First-principles data

B4 Ce1 (P4/mbm, No. 127)
functional: DFT-PBEsol
lattice parameter a: 7.128 Å
lattice constant c: 4.042 Å
experiment: a = 7.205, c = 4.09 Å (UB4 type, X-ray diffraction)

Cd1 Cs1 Dy1 Se3 (Cmcm, No. 63)
functional: optB86b-vdW
lattice parameter a: 4.240 Å
lattice constant b: 15.821 Å
lattice constant c: 11.039 Å
experiment: a = 4.242, b = 15.827, c = 11.083 Å (153 K, diffraction, on the paper's own axes)

Heusler Pd2HfIn
functional: vdW-DF2
lattice parameter a: 6.769 Å
experiment: a = 6.534 Å (polycrystal, powder X-ray diffraction)

Li1 Ni1 O4 P1 (Pnma, No. 62)
functional: revPBE+D3
remark: D3 may have made this false
lattice parameter a: 10.023 Å
lattice constant b: 5.853 Å
lattice constant c: 4.682 Å
experiment: a = 10.03, b = 5.847, c = 4.677 Å (olivine, orthorhombic, single crystal, 300 K, Pnma setting, neutron diffraction, on the paper's own axes)

Ca2 N1 (R-3m, No. 166)
functional: r2SCANh
lattice parameter a: 3.593 Å
lattice constant c: 19.336 Å
experiment: a = 3.638 Å (anti-CdCl2 type)

B1 Co1 (Pnma, No. 62)
functional: r2SCAN+D4
lattice parameter a: 5.095 Å
lattice constant b: 3.036 Å
lattice constant c: 3.871 Å
experiment: a = 5.243, b = 3.037, c = 3.948 Å (diffraction, on the paper's own axes)

Cd1 P2 Si1 (I-42d, No. 122)
functional: HSEsol
lattice parameter a: 5.638 Å
lattice constant c: 10.447 Å
experiment: a = 5.678, c = 10.431 Å (chalcopyrite, 298 K)

La2 O6 S1 (C2/c, No. 15)
functional: DFT-PBE
lattice parameter a: 14.494 Å
lattice constant b: 4.321 Å
lattice constant c: 8.458 Å
beta: 107.12 deg
experiment: a = 14.349, b = 4.285, c = 8.386 Å (powder, neutron and X-ray diffraction, on the paper's own axes)

Fe1 O3 Tm1 (Pnma, No. 62)
functional: RPBE
lattice parameter a: 5.643 Å
lattice constant b: 7.722 Å
lattice constant c: 5.272 Å
experiment: a = 5.576, b = 7.584, c = 5.251 Å (diffraction, on the paper's own axes)

NbF5 (C2/m)
functional: rev-vdW-DF2
lattice parameter a: 9.616 Å
lattice constant b: 14.482 Å
lattice constant c: 5.086 Å
beta: 97.05 deg
experiment: a = 9.486, b = 14.297, c = 4.989 Å (single crystal, 100 K, single-crystal XRD, on the paper's own axes)

CsSmCdSe3 (Cmcm)
functional: DFT-HSE06
lattice parameter a: 4.346 Å
lattice constant b: 16.233 Å
lattice constant c: 11.324 Å
experiment: a = 4.3, b = 15.779, c = 11.201 Å (153 K, diffraction, on the paper's own axes)

1T-HfTe2
functional: revTPSS
lattice parameter a: 3.893 Å
lattice constant c: 6.803 Å
experiment: a = 3.951, c = 6.658 Å

chalcopyrite CuAlSe2 (I-42d)
functional: BEEF-vdW
lattice parameter a: 5.700 Å
lattice constant c: 11.194 Å
experiment: a = 5.6, c = 10.9 Å (experimental value quoted from Hahn et al.)

hexagonal ReB2 (P63/mmc, No. 194)
functional: revPBE+D3
lattice parameter a: 2.877 Å
lattice constant c: 7.448 Å
experiment: a = 2.9, c = 7.478 Å (hexagonal, powder)

Ce1 Pt1 (Cmcm, No. 63)
functional: PBE+D3
lattice parameter a: 3.794 Å
lattice constant b: 10.955 Å
lattice constant c: 4.377 Å
experiment: a = 3.884, b = 10.845, c = 4.516 Å (diffraction, on the paper's own axes)

stibnite Sb2S3
functional: AM05
lattice parameter a: 11.716 Å
lattice constant b: 3.826 Å
lattice constant c: 11.028 Å
experiment: a = 11.284, b = 3.822, c = 11.203 Å (diffraction, on the paper's own axes)

Co2 Na7 O6 (C2/c, No. 15)
functional: r2SCAN+D3
lattice parameter a: 14.425 Å
lattice constant b: 5.669 Å
lattice constant c: 10.450 Å
beta: 105.61 deg

V2AlC MAX phase (P63/mmc)
functional: MS2
lattice parameter a: 2.885 Å
lattice constant c: 13.063 Å
experiment: a = 2.911, c = 13.101 Å (single crystal, single-crystal X-ray diffraction)

Sc5 Si3 (P63/mcm, No. 193)
functional: revTPSS
lattice parameter a: 7.859 Å
lattice constant c: 5.773 Å
experiment: a = 7.861, c = 5.812 Å (cell quoted from ICSD entry 23932)

B6 Na3 O13 V1 (P212121, No. 19)
functional: rVV10
lattice parameter a: 7.680 Å
lattice constant b: 10.269 Å
lattice constant c: 12.474 Å
experiment: a = 7.736, b = 10.188, c = 12.57 Å (273 K, diffraction, on the paper's own axes)

NaInSe2 (R-3m)
functional: DFT-HSE06
lattice parameter a: 3.990 Å
lattice constant c: 21.006 Å
experiment: a = 3.972, c = 20.89 Å (CsCl2I type)

CdCl2-type CoCl2 (R-3m)
functional: optB86b-vdW
lattice parameter a: 3.485 Å
lattice constant c: 17.147 Å
experiment: a = 3.56, c = 17.44 Å (C19)

Cd1 Ge2 Na2 Se6 (Cc, No. 9)
functional: HSEsol
lattice parameter a: 7.607 Å
lattice constant b: 13.179 Å
lattice constant c: 12.072 Å
beta: 98.75 deg

antifluorite Na2S (Fm-3m)
functional: PBE+D3
lattice parameter a: 6.440 Å
experiment: a = 6.539 Å (antifluorite)

B1 Li2 Pt3 (P4332, No. 212)
functional: revPBE
lattice parameter a: 6.868 Å
experiment: a = 6.755 Å (filled β-Mn type)

B6 Ba1 (Pm-3m, No. 221)
functional: DFT-PBE
lattice parameter a: 4.269 Å
experiment: a = 4.28 Å (CaB6 type, X-ray diffraction)

H2 O7 Ti3 (C2/m, No. 12)
functional: optB88-vdW
lattice parameter a: 15.973 Å
lattice constant b: 3.742 Å
lattice constant c: 9.484 Å
beta: 98.51 deg

CuAl2-type FeGe2
functional: PBE+D3
lattice parameter a: 5.840 Å
lattice constant c: 4.885 Å
experiment: a = 5.909, c = 4.955 Å (CuAl2 type, neutron diffraction)

Pb3 Y5 (P63/mcm, No. 193)
functional: DFT (LDA)
lattice parameter a: 8.863 Å
lattice constant c: 6.476 Å

C1 Cr2 Ga1 (P63/mmc, No. 194)
functional: revTPSS
lattice parameter a: 2.843 Å
lattice constant c: 12.470 Å
experiment: a = 2.884, c = 12.605 Å (powder XRD)

Cl5 Pb2 Rb1 (P21/c, No. 14)
functional: DFT-r2SCAN
lattice parameter a: 9.016 Å
lattice constant b: 8.065 Å
lattice constant c: 12.620 Å
beta: 90.17 deg

thenardite-type Cd2SiO4
functional: MS2
lattice parameter a: 5.990 Å
lattice constant b: 9.821 Å
lattice constant c: 11.864 Å
experiment: a = 6.011 Å (single crystal, single-crystal X-ray diffraction, on the paper's own axes)